rhombohedral Ga₆InSb₇ [No. 146] / HSEsol / calculated energy gap 0.5 eV
paramontroseite O₂V, -2.4% biaxial strain in the (010) plane / GGA-PBEsol / average volume per atom 10 Å3/atom; vs experiment: unstrained O2V (Pnma): volume 11.21 Å³/atom (diffraction)